ordered Sn0.125Ge0.75Si0.125 [#160] by DFT-PBEsol -> electronic density of states near the Fermi level (within about 0.2 eV) 0.032 states/eV per atom
RuSTe [#8] by DFT-PBEsol -> V/N 19.7 Å^3/atom
ordered W0.5Mo0.5PBr [#187], at 1 GPa by PBE+D3(BJ) -> volumetric strain -1.333 %
SnVSe4 [#164] by DFT-r2SCAN -> electronic density of states near the Fermi level (within about 0.4 eV) 0.440 states/eV per atom, near-EF spin polarization 73.65 %, largest atomic spin magnetic moment 1.535 μ_B
WZ AlAs, +3% equibiaxial strain in (0001), other strain components zero by DFT-PBEsol -> lowest zone-center optical phonon frequency (negative if imaginary) 70.70 cm^-1
GeSb2Te4, ultrathin sheet by HSE06@PBE (remark: doubtful) -> E_vac − E_CBM 3.96 eV
Li2LaCd [Fm-3m] by MACE-MPA-0 (machine-learned potential) -> longitudinal sound speed in the polycrystalline material 2.731 km s⁻¹, transverse sound velocity vt of the polycrystalline aggregate 1.391 km s⁻¹, Debye temperature from elastic constants 162.1 K
ordered In0.5Ga0.5Te [#23], at 1 GPa by DFT-r2SCAN -> V/N 29.9 Å^3/atom
WSnO5 [#107], in the VWO5 lattice by DFT-PBE -> theoretical band gap Eg 2.47 eV
ordered Sn0.5Si0.5C [#156], -2.25% equibiaxial strain in (0001), other strain components zero by DFT-PBEsol -> theoretical band gap Eg 1.47 eV
Ru7Co [Pmmm], +2.4% biaxial strain in the (001) plane by DFT-PBE -> V/N 13.9 Å^3/atom
ordered AlAs0.5Sb0.5 [#160], under biaxial strain of -0.8% in the (0001) plane by DFT-PBE -> length of lattice vector a 4.197 Å, c-axis length 20.85 Å, ρ 3.926 g/cc, mean nearest-neighbour distance 2.535 Å, shortest Al–neighbor distance in the first coordination shell 2.487 Å, d_max from Al to its first coordination shell 2.688 Å
ordered ZnS0.5Se0.5 [#160] by DFT-PBE (remark: doubtful: it includes the strain energy of another functional's geometry) -> ΔHf -0.74 eV/atom
AgCuCl2 [R3m], at 1.5 GPa by DFT-PBE (remark: without LO-TO splitting) -> highest optical phonon frequency at Γ 257 cm^-1
NbHfRu4Si4 [#123] by DFT-r2SCAN -> ΔHf -0.60 eV/atom
Mo2N [P-31m] by DFT-PBE (remark: doubtful: it includes the strain energy of another functional's geometry) -> ΔHf -0.27 eV/atom [experiment: Mo2N (phase not stated): formation enthalpy = -19.5 kcal/mol (298.15 K, combustion calorimetry)]
TiCoGa5 [P4/mmm] by DFT-PBE -> length of lattice vector a 4.087 Å, c-axis length 6.520 Å, ρ 6.945 g/cc, mean nearest-neighbour distance 2.544 Å, shortest Ga–neighbor distance in the first coordination shell 2.435 Å, d_max from Ga to its first coordination shell 2.890 Å
tetrataenite (FeNi) by DFT-PBEsol (remark: doubtful: it includes the strain energy of another functional's geometry) -> relative energy vs. the C2/m polymorph -59.05 meV atom⁻¹
ordered Cd0.625Zn0.375S0.5Se0.5 [#8] by DFT-r2SCAN -> effective mass of electrons 0.13 mₑ
1T-PtS2, in the PtSe2 lattice by rev-vdW-DF2 (remark: without LO-TO splitting) -> highest optical phonon frequency at Γ 299 cm^-1 [experiment: PtS2 (P-3m1): highest zone-centre phonon = 343 cm⁻¹ (film, Raman)]
famatinite Cu3SbS4, +2% equibiaxial strain in (001), other strain components zero by DFT-r2SCAN -> mean nearest-neighbour distance 2.339 Å, shortest S–neighbor distance in the first coordination shell 2.319 Å, d_max from S to its first coordination shell 2.464 Å
AlYN2 [#115] by MACE-MPA-0+D3(BJ) (machine-learned potential) -> ΔHf -1.32 eV/atom
ordered Hf0.5Ti0.5Se2 [#141] by DFT-PBEsol -> lowest zone-center optical phonon frequency (negative if imaginary) -30.03 cm^-1
ordered Mg0.25Cd0.25Zn0.5S [#156], uniaxial [0001] strain of -2% by GLLB-SC -> hole eff. mass (directional harmonic avg.) 0.617 mₑ